Formula & Symmetry & Case & Functional & Remark & Result & measured \\
\hline
orthorhombic Nb$_{2}$WSi$_{6}$ & C222, #21 & - & PET-MAD-S 1.6 (machine-learned potential) & - & average volume per atom 14.0 Å3/atom & - \\
orthorhombic TaHfSi & Fmmm, #69 & cell parameters taken from TaNbSi & HISS & - & calculated band gap 0.00 eV & - \\
Na2N2C2SO & Pm & - & r2SCAN+D3(BJ) & doubtful & electron band mass 0.91 m0 & - \\
rhombohedral Ag2 Ce1 Cl6 Cs1 & R3 & - & MGGAC & - & largest single-site spin moment (m$_{max}$) 1.041 Bohr magnetons & - \\
monoclinic InGaB$_{3}$As$_{5}$ & Cm, #8 & - & HSE & - & calculated direct gap E$_{g}$,dir 0.913 eV & - \\
tetragonal MgSc$_{2}$Cd & P4/mmm, #123 & cell parameters taken from MgSc$_{2}$In & LAK & - & density of electronic states g(E) within roughly 0.2 eV on either side of the Fermi level 0.820 states/eV per atom; average Fermi velocity 3.949 10⁵ m/s & - \\
NaBeAs & P4/nmm & - & MACE-MPA-0 (machine-learned potential) & - & average volume per atom 17.5 Å3/atom & NaBeAs (P63/mmc): volume 18.85 Å³/atom (diffraction) \\
orthorhombic Ba$_{2}$As$_{2}$O$_{7}$ (barium pyroarsenate) & Imma, #74 & - & r2SCAN+D3(BJ) & - & average volume per atom 13.0 Å3/atom & - \\
trigonal CrCdGaF$_{6}$ & P312, #149 & - & DFT-LDA & doubtful: it relaxed to a cell whose proportions differ from the given one's by over 8% & hole eff. mass (directional harmonic avg.) 1.777 m0; largest single-site spin moment (m$_{max}$) 2.949 Bohr magnetons & - \\
orthorhombic InGa$_{2}$Al & Pmmm, #47 & - & GGA-PBEsol & - & ΔE$_{f}$ 0.04 eV per atom & - \\
trigonal BaLuPd$_{2}$Ga$_{2}$ & P$\bar{3}$m1, #164 & - & SCAN+rVV10 & - & ΔE$_{f}$ -0.85 eV per atom & - \\
triclinic Sn$_{2}$AuI$_{7}$ & P$\bar{1}$, #2 & - & r²SCAN & - & crystallographic density D$_{x}$ 5.450 g/cc; average distance from each atom to its closest neighbor 2.851 Å; lattice parameter a 4.635 Å; cell length b 7.554 Å; unit cell dimension c 12.38 Å; average distance from Sn to its 8 nearest neighbors 3.430 Å & - \\
tetragonal MgZn$_{2}$O$_{3}$ & I4/mmm, #139 & biaxial ε$_{∥}$ = +0.75%, (001) plane & r²SCAN & - & average volume per atom 9.7 Å3/atom & - \\
monoclinic K$_{2}$HOCl & P2$_{1}$/m, #11 & - & PBEsol+D3(BJ) & - & calculated direct gap E$_{g}$,dir 3.806 eV & - \\
BaSrB2Se5 & P1 & on the lattice of BaSrB2S5 & HSE & - & calculated direct gap E$_{g}$,dir 2.709 eV & - \\
orthorhombic MoPd$_{5}$ & Cmmm, #65 & - & BLYP & - & density of electronic states g(E) within roughly 0.2 eV on either side of the Fermi level 0.889 states/eV per atom & - \\